{"formula": "LaMg4Cu", "sg": "P-62m, No. 189", "xc": "r2SCAN", "ΔHf [eV atom⁻¹]": -0.13}
{"formula": "NiRuF6", "sg": "R-3, No. 148", "xc": "r2SCAN+U", "mass per unit volume [g cm⁻³]": 4.70, "formation energy with respect to competing phases [meV/atom]": -33}
{"formula": "Mo2Ir2PtB5", "sg": "Imm2, No. 44", "xc": "r2SCAN", "net magnetization [Bohr magnetons per atom]": 0.00}
{"formula": "Zr4CoBe", "sg": "I422", "xc": "r2SCAN", "ΔHf [eV atom⁻¹]": -0.09}
{"formula": "ZrMnSb", "sg": "F-43m, No. 216", "xc": "r2SCAN", "mass per unit volume [g cm⁻³]": 7.04, "formation energy with respect to competing phases [meV/atom]": 243, "cohesion energy [eV atom⁻¹]": 4.12, "electronic density of states at the Fermi level N(EF) [per eV per atom]": 0.72}
{"formula": "RbCoGe2O6", "sg": "P-31m, No. 162", "xc": "r2SCAN+rVV10", "B0 [GPa]": 91}
{"formula": "LaNiO3", "sg": "R-3c, No. 167", "xc": "PBE", "maximum on-site magnetic moment [Bohr magnetons]": 0.45, "μ0M [T]": 0.11, "absolute spin polarisation at the Fermi level [%]": 38, "FM stabilisation energy against the most favourable competing order [meV per magnetic atom]": 3}
{"formula": "MnS", "sg": "P3m1, No. 156", "xc": "r2SCAN", "ΔHf [eV atom⁻¹]": -1.12, "observed": "MnS (amorphous): formation enthalpy -51.1 kcal/mol (298 K, precipitated)"}
{"formula": "Nb2Bi", "sg": "I4/mmm", "xc": "r2SCAN", "mean atomic volume [A^3/atom]": 22.4}
{"formula": "TlAlTe2", "sg": "I4/mcm, No. 140", "xc": "HSEsol", "calculated min. direct gap [eV]": 0.86, "mass per unit volume [g cm⁻³]": 6.72, "formation energy with respect to competing phases [meV/atom]": -99}
{"formula": "Ga4SeS5", "sg": "Pmm2, No. 25", "xc": "HSE06", "calculated min. direct gap [eV]": 1.82}
{"formula": "RhPd2Be2", "sg": "I4/mmm, No. 139", "xc": "linear response in PBEsol", "electron-phonon coupling parameter λel-ph": 0.32}
{"formula": "CsLiSe2", "sg": "I4/mcm, No. 140", "xc": "r2SCAN", "ΔHf [eV atom⁻¹]": -1.07}
{"formula": "NaUN2", "sg": "P6_3/mmc, No. 194", "xc": "a search for the first reaction (r2SCAN), in part estimated by learned potentials", "remark": "the crystal is unstable", "negative of the reaction energy with ice [eV per molecule]": 1.76}
{"formula": "Na2CuFeO4", "sg": "C2/m", "xc": "r2SCAN+U", "net magnetization [Bohr magnetons per atom]": 0.00}
{"formula": "UIrGe", "sg": "P-62m, No. 189", "xc": "r2SCAN", "mass per unit volume [g cm⁻³]": 14.93, "cohesion energy [eV atom⁻¹]": 6.12, "electronic density of states at the Fermi level N(EF) [per eV per atom]": 0.716}
{"formula": "ScAlO3 perovskite", "sg": "Pnma, No. 62", "xc": "PBE", "calculated bandgap [eV]": 4.64}
{"formula": "BeZrN2", "sg": "P21/c", "xc": "PBE", "ΔHf [eV atom⁻¹]": -1.24}
{"formula": "BaAg2Hg2S4", "sg": "P-1, No. 2", "xc": "r2SCAN+rVV10", "ΔHf [eV atom⁻¹]": -0.67}
{"formula": "Pa2O5", "sg": "R-3m, No. 166", "xc": "r2SCAN", "ΔHf [eV atom⁻¹]": -3.67}
{"formula": "Na2Cd3Mo3F18", "sg": "C2", "xc": "r2SCAN+U", "calculated bandgap [eV]": 1.19}
{"formula": "LaZrO2N", "sg": "P212121", "xc": "HSE06+D3", "calculated bandgap [eV]": 3.57, "observed": "LaZrO2N (Pnma): band gap 2.8 eV"}
{"formula": "Ca2CoNi3", "sg": "R-3m, No. 166", "xc": "PBE", "net magnetization [Bohr magnetons per atom]": 0.33}
{"formula": "IrAsS", "sg": "Pca2_1, No. 29", "xc": "HSE06", "calculated bandgap [eV]": 2.24}
{"formula": "Y2Bi4Se9", "sg": "C2/m, No. 12", "xc": "r2SCAN+rVV10", "net magnetization [Bohr magnetons per atom]": 0.00}
{"formula": "CuGaBr4", "sg": "I-4, No. 82", "xc": "r2SCAN", "calculated bandgap [eV]": 2.14}
{"formula": "RbMn2Cl5", "sg": "P6/mmm, No. 191", "xc": "r2SCAN+U", "maximum on-site magnetic moment [Bohr magnetons]": 4.36, "μ0M [T]": 0.00, "FM stabilisation energy against the most favourable competing order [meV per magnetic atom]": -44}
{"formula": "Ac2O2Te", "sg": "I4/mmm, No. 139", "xc": "r2SCAN", "mass per unit volume [g cm⁻³]": 8.24, "formation energy with respect to competing phases [meV/atom]": -241, "cohesion energy [eV atom⁻¹]": 6.28}
{"formula": "Ta4CoBe", "sg": "P4/mcc, No. 124", "xc": "r2SCAN", "B0 [GPa]": 212}
{"formula": "TlMgCl3", "sg": "Pnma, No. 62", "xc": "r2SCAN+rVV10", "ΔHf [eV atom⁻¹]": -1.84}
{"formula": "Sc2Ni3GaSi4", "sg": "Ibam", "xc": "r2SCAN", "ΔHf [eV atom⁻¹]": -0.71}
{"formula": "TlBrO3", "sg": "R3m, No. 160", "xc": "r2SCANh", "calculated bandgap [eV]": 4.82}